- GaIn2LuO6 (space group P-6m2, #187): PET-OMat-S (machine-learned potential) (remark: without LO-TO splitting) highest zone-center phonon 657 cm⁻¹
- SrCaMgPAs (space group Cmc21): HSE06 lattice constant a 4.310 Å, lattice constant b 16.63 Å, lattice constant c 7.258 Å, density 3.293 g/cm³, mean distance to the nearest neighbour 2.758 Å, shortest distance from Sr to its first shell of neighbours 3.080 Å
- CaC2-type BaO2: PET-MAD-S 1.6 (machine-learned potential) volume 16.5 Å³ per atom; vs measured: volume 16.52 Å³/atom (diffraction)
- LiBSiO4 (space group I-4, #82): PBEsol+D3(BJ) calculated smallest direct gap 7.066 eV